Computed values

Al2GaSb5Sc2 (Cc, No. 9) by LDA → m_h* (harmonic average over directions) 0.394 mₑ
HfZr5N6 (Cm), -2.4% biaxial strain in the (001) plane by PET-MAD-S 1.6 (machine-learned potential) → atomic volume 11.5 Å3/atom
Ba2O6PbZr (P4/mmm, No. 123) by LDA → calculated smallest direct gap 1.149 eV
Mg3N6Si2Sn (P31m, No. 157) by HSE06@PBE → calculated band gap 1.65 eV
Br2Ti, free-standing 2D crystal, +1.2% uniaxial strain along the shortest lattice vector by r²SCAN+rVV10 → calculated band gap 0.29 eV
V3Al2N (P4132), +1% biaxial strain in the (001) plane by MACE-MPA-0 (machine-learned potential) → atomic volume 12.4 Å3/atom
D03 Cu3Sn by PBEsol → atomic volume 13.9 Å3/atom; vs expt.: Cu3Sn (Cmcm): volume 14.28 Å³/atom (293 K, diffraction)
AsIn3PSb (Imm2, No. 44) by PBE → atomic volume 30.7 Å3/atom
cubic AlLaO3 (Pm-3m, No. 221), ε_biax = +2.4% in the (001) plane by r²SCAN+rVV10 → CBM effective mass 0.53 mₑ
InN2Sc (P4/mmm, No. 123), under 6 GPa by PBEsol → atomic volume 11.7 Å3/atom
AsBInSb (R3m, No. 160), under 2 GPa by PBEsol → unit-cell parameter a 3.289 Å, lattice parameter c 25.82 Å, mass density 6.639 g/cm³, average nearest-neighbor distance ⟨d_NN⟩ 2.275 Å, shortest As–neighbor distance in the first coordination shell 2.010 Å, maximum first-shell bond length around arsenic 2.010 Å
NaCl-type AgF, +1% equibiaxial strain in (110), other strain components zero by PBEsol → average Fermi velocity 2.119 10⁵ m/s, strain energy 0.780 meV per atom, mean in-plane normal stress in the tension-positive convention 1.457 GPa
wurtzite InP by Vashishta (force field) → G_VRH 31.86 GPa, aggregate Young's modulus Y (VRH) 82.63 GPa, E − E_ZB 3.97 meV per atom; vs expt.: InP (F-43m): shear modulus 34 GPa, Young's modulus 86 GPa
orthorhombic BiNbO4 by PBE0@PBE → calculated band gap 5.19 eV; vs expt.: band gap 3.08 eV (powder, diffuse reflectance)
zinc-blende SiGe (F-43m) by WC → m_h* (harmonic average over directions) 0.143 mₑ
Ga5AlAs3Sb3 (R3) by PBE → near-Fermi-level density of states (DOS, window half-width ≈ 0.4 eV) 0.042 states/eV per atom
Ge2Si2VW (Amm2, No. 38) by r²SCAN+SOC (remark: doubtful: it includes the strain energy of another functional's geometry) → ΔE_f -0.13 eV per atom
MgZnIn4O8 (F-43m) by HSE06@PBE → calculated band gap 2.97 eV
ScAlN2 (C2/m) by PW91 → calculated band gap 1.54 eV
IrMn (P4/mmm, No. 123), ε_biax = -1.2% in the (001) plane by SCAN → atomic volume 12.8 Å3/atom; vs expt.: unstrained IrMn (P4/mmm): volume 13.53 Å³/atom (diffraction)
TiSnO4 (Cmmm), on the lattice of GeSnO4 by PBEsol (remark: doubtful; without LO-TO splitting) → maximum zone-center phonon frequency (no LO-TO splitting) 822 1/cm
Mo7Ta (C2/m, No. 12), under 8 GPa by r2SCAN → atomic volume 15.5 Å3/atom
CrCoTe2 (P-3m1) by AM05 → calculated band gap 0.00 eV
HfNbO8V2 (C2/m, No. 12) by PBE (remark: doubtful) → near-Fermi-level density of states (DOS, window half-width ≈ 0.4 eV) 0.499 states/eV per atom, near-E_F spin polarization 98.41 %